Simulation summary

cubic silver vanadium selenide Ag₃VSe₄ (P4̄3m, no. 215) by DFT (r2SCAN) → volume 29.3 Å³ per atom
rhombohedral Ba₂Al₂Si₂O₈Te (R3̄, no. 148) by hybrid DFT (HSE06) → computed least direct gap 3.90 eV, computed band gap with spin-orbit coupling 3.67 eV
Na4Mg4GaAl3H24 (P-31c) by DFT (r2SCAN) → depth of the self-trapped hole's level 3.58 eV, hole self-trapping energy 1.39 eV
rhombohedral Li₃Rh₃Pd₂In₂ intermetallic (R3̄m, no. 166), (112̄0)-oriented surface by DFT (r2SCAN) → surface energy 1.35 J/m²
orthorhombic manganese tin oxide Mn₂SnO₆ (Pnma, no. 62) by r2SCAN+U → largest atomic moment 2.66 μB, magnetisation 0.00 T, lead of parallel spins over the best other order -9 meV per magnetic atom
rhombohedral barium lanthanum oxide BaLa₂O₄ (R3m, no. 160) by hybrid DFT (HSE06) → computed band gap 4.41 eV
cubic LiNiIn₂ intermetallic (Fm3̄m, no. 225), hydrogen at an interstitial site by r2SCAN+rVV10 → binding energy of one added H atom -0.68 eV, volume that one added H atom takes up 5.3 Å³, change of the cell's net moment with one H atom added 0.00 μB
Zr5Pt2In4 (Cmmm), (111) surface by DFT (r2SCAN) → surface energy 1.36 J/m²
CrVO4-type InPO4 (Cmcm) by r2SCAN+rVV10 → volume 12.0 Å³ per atom [measured: volume 11.75 Å³/atom (diffraction)]
spinel CoFe2O4 (Fd-3m) by r2SCAN+U → net magnetic moment 1.00 μB per atom [measured: saturation moment per atom 0.529 μB (spinel, 0 K)]
AgVP2S6 (P2/c) by hybrid DFT (HSE06) → computed band gap 1.53 eV
Ac3BiS3 (Cc), no spin by r2SCAN+rVV10 → density 7.98 g/cm³, cohesive energy 5.45 eV/atom
rhombohedral W₃TeS₅ (R3m, no. 160) by DFT (r2SCAN) → formation energy -0.72 eV per atom
SrAlAsTe (Pca21) by hybrid DFT (HSE06) → computed band gap 2.07 eV
MgZnGa2Al2Te2Se6 (C2) by r2SCAN+rVV10 → density 4.61 g/cm³, energy above competing phases 51 meV/atom, cohesive energy 3.56 eV/atom
C14 LuMg₂ (P6₃/mmc, no. 194) by DFT (r2SCAN) → density 5.01 g/cm³, energy above competing phases -13 meV/atom, cohesive energy 2.63 eV/atom, states at Fermi level 0.76 per eV per atom